## ordered Mg0.5Zn0.5Sc2O4 [F-43m], under uniaxial strain of -2.4% in the [001] direction
r2SCAN results
mean atomic volume: 11.9 Å³ per atom

## ordered Cd0.5Hg0.5S [P-4m2]
PBE+D3(BJ) results
mean atomic volume: 25.6 Å³ per atom

## Al1 Lu2 O6 Sc1 [R-3]
SevenNet-l3i5 (machine-learned potential) results
mean atomic volume: 11.5 Å³ per atom

## Al1 As1 In2 Sb2 [P3m1]
PBE results
mean atomic volume: 32.2 Å³ per atom

## ordered Sn0.5Si0.5O2 [P21], under uniaxial strain of +0.75% in the [001] direction
PBEsol results
mean atomic volume: 18.1 Å³ per atom

## Al2 N5 Sc2 Y1 [R3m], -2% biaxial strain parallel to (0001)
PBEsol results
mean atomic volume: 10.3 Å³ per atom

## O5 V1 W1 [I4mm]
r2SCAN results
mean atomic volume: 16.6 Å³ per atom

## Cl4 Zr1 [P2/c]
PET-OMat-S+D3(BJ) (machine-learned potential) results
mean atomic volume: 27.7 Å³ per atom
observed: volume = 27.82 Å³/atom (diffraction)

## Cu2SiP2Cl2 [Fmm2]
PBE results
mean atomic volume: 23.7 Å³ per atom

## Cu1 O4 Zn3 [Imm2]
SevenNet-0 (machine-learned potential) results
remark: doubtful: it relaxed to a cell whose proportions differ from the given one's by over 8%
mean atomic volume: 11.7 Å³ per atom

## ordered Zr0.5Hf0.5O2 [P21/m], external pressure of 6 GPa
r2SCAN results
mean atomic volume: 10.8 Å³ per atom

## Hf2Mo2CN3 [P-6m2], -3% uniaxial strain along [11-20]
PET-MAD-S 1.6 (machine-learned potential) results
mean atomic volume: 10.9 Å³ per atom